First-principles data

Compound, Space group, System, measured, Theory, Remark, Result
Hf₃TiO₈, Pmm2, -, -, PBE, doubtful: it includes the strain energy of another functional's geometry, energy difference ΔE with respect to the Immm ordered configuration 3.790 meV/atom
Ge₅Si₃, R3m, ε_biax = +3% in the (0001) plane, -, LDA, -, strain energy 21.36 meV/atom; half-trace of the in-plane stress tensor (compression negative) 5.142 GPa
InGaSSe, P-6m2, -3% uniaxial strain along [1-100], -, PBE+D3(BJ), -, calculated smallest direct gap 0.797 eV
L12 FeNi₃, -, -, volume 11.14 Å³/atom (diffraction), optB88-vdW, -, volume per atom 11 Å3/atom
wurtzite AlN, P63mc, +2% uniaxial strain along [11-20], -, PBE, -, strain energy 4.016 meV/atom; tension-positive uniaxial stress 6.075 GPa
α-NiS, P6₃/mmc, ε_biax = +2.4% in the (0001) plane, -, AM05, -, density of states within about 0.2 eV of the Fermi energy 0.725 states/eV per atom; average Fermi velocity 3.313 10⁵ m/s
Hf₃ZrN₄, Cmmm, uniaxial strain ∥ [001]: +1.5%, -, PBE, -, cell length a 6.394 Å; b lattice parameter 9.089 Å; c 3.265 Å; D_calc 11.95 g/cc; average nearest-neighbor distance 2.259 Å; smallest first-neighbour distance of zirconium 2.305 Å
Mn₂CuAuIn₈, P422, uniaxial strain ∥ [110]: +2%, -, PBE, -, density of states within about 0.4 eV of the Fermi energy 0.553 states/eV per atom; spin polarization P close to the Fermi level 1.56 %; maximum local spin moment 3.409 Bohr magnetons; strain energy 1.633 meV/atom; tension-positive uniaxial stress 1.278 GPa
LaPb₂TaO₆, Amm2, -, -, SevenNet-l3i5 (machine-learned potential), -, formation energy -2.3 eV/atom
SnGe₃Br₈, P6̄m2, ε_biax = -1.5% in the (0001) plane, -, HSE06@PBE, -, calculated smallest direct gap 2.807 eV
Ce₃ZrO₈, C2/c, -, -, HSE06, -, calculated smallest direct gap 3.678 eV
HfWV2O8, Cmmm, spins alternating (001) planes, -, LDA, -, maximum local spin moment 1.317 Bohr magnetons
MgZnO₂, Cm, uniaxial strain ∥ [100]: +0.75%, -, rigid-ion Morse (force field), -, volume per atom 12 Å3/atom
CsRbClI, P4mm, ε_biax = -3.6% in the (001) plane, -, PBEsol, without LO-TO splitting, top zone-centre optical mode 112 1/cm
TiPb₂O₆, C222, -, -, r²SCAN, without LO-TO splitting, top zone-centre optical mode 902 1/cm
GaAlAsSb, R3m, "(0001) in-plane biaxial strain of +2.4%, no out-of-plane cell relaxation", -, PBEsol, -, strain energy 12.02 meV/atom; half-trace of the in-plane stress tensor (compression negative) 2.997 GPa